Computed values

According to DFT-PBEsol, ordered Na0.75Li0.25S in P-3m1 (-2.4% equibiaxial strain in (0001)) has a hole effective mass (harmonic mean over directions) of 1.455 m₀, a total energy per atom referenced to zero strain of 6.604 meV per atom and an avg. in-plane stress (+ = tension) of -2.204 GPa.
At the PET-MAD-S 1.6 (machine-learned potential) level, Ga2BaH2 in P-3m1 (uniaxially strained by +3% along [0001]) shows a mean atomic volume of 18 A^3/atom. In experiments on unstrained Ga2BaH2 (P-3m1), the volume is 17.40 Å³/atom (diffraction).
According to GFN1-xTB (tight binding), GeSi3 in P-4m2 has an elastic stiffness coefficient c44 of 52.02 GPa.
At the rev-vdW-DF2 level, CdSn3O4 in C2/m (+1.2% equibiaxial strain in (001)) shows a maximum first-shell Sn–neighbour separation r_max of 2.456 angstrom and a strain along the (001) plane normal of -1.054 %.
At the DFT-PBE level, ordered CuS0.75Se0.25 in P3m1 shows a density of states N(E) averaged over approximately EF ± 0.2 eV of 0.847 states/eV per atom.
At the MACE-MPA-0 (machine-learned potential) level, In4TeSeS2 in Pm (remark: doubtful: it relaxed to a cell whose proportions differ from the given one's by over 8%) shows a Hill-averaged shear modulus GH of 10.73 GPa, a polycrystalline Young's modulus (Hill) of 27.40 GPa, a polycrystalline Poisson's ratio ν (Hill average) of 0.277, a longitudinal acoustic velocity (polycrystalline average) of 2.573 km s⁻¹, an aggregate shear-wave velocity VS of 1.428 km s⁻¹ and a Debye temperature ΘD from the average sound velocity of 154.5 K.
According to DFT-PBE, In4SiGe3O14 in R-3m (uniaxially strained by -3% along [1-100], zero transverse strain) has a total energy per atom referenced to zero strain of 9.669 meV per atom and an applied uniaxial stress (σ > 0 for tension) of -10.14 GPa.
At the DFT (LDA) level, ScB5N6 in R32 shows a theoretical lowest direct band-gap energy E_dir of 2.329 eV.
According to optB88-vdW, CaZnSn2 in P4/mmm (remark: doubtful) has a mean Fermi velocity ⟨vF⟩ of 6.821 10⁵ m/s.
According to rev-vdW-DF2, Sn2Ge2Se3Te in Pm has a formation energy from the elements of -0.3 eV atom⁻¹.
At the DFT-PBEsol level, ScZr2V in Pmm2 shows a density of states N(E) averaged over approximately EF ± 0.2 eV of 1.205 states/eV per atom, a mean Fermi velocity ⟨vF⟩ of 2.180 10⁵ m/s, a spin polarization ratio near the Fermi energy of 5.81 % and a maximum local spin moment of 1.206 μB.
At the DFT-PBE level, Nb2AsP in Cm shows a density of states N(E) averaged over approximately EF ± 0.4 eV of 0.288 states/eV per atom.
At the Stillinger-Weber (force field) level, a free-standing 2D crystal of MoSe2 (under an in-plane biaxial strain of -1.5%) shows a frequency of the lowest Γ-point optical mode (negative values denote imaginary frequencies) of 166.8 cm⁻¹.
According to DFT-PBE, Sr6N2BiSb in Fm-3m has a Hill-averaged shear modulus GH of 37.38 GPa, a polycrystalline Young's modulus (Hill) of 87.70 GPa, an elastic stiffness coefficient c11 of 96.02 GPa, an elastic stiffness coefficient c12 of 19.04 GPa and an elastic stiffness coefficient c44 of 36.66 GPa.
At the PET-MAD-S 1.6 (machine-learned potential) level, ZrMo2NbN4 in Cmmm shows a mean atomic volume of 11 A^3/atom.
According to AM05, Al4MgCoO8 in F-43m has a hole effective mass (harmonic mean over directions) of 3.917 m₀ and a maximum local spin moment of 2.521 μB.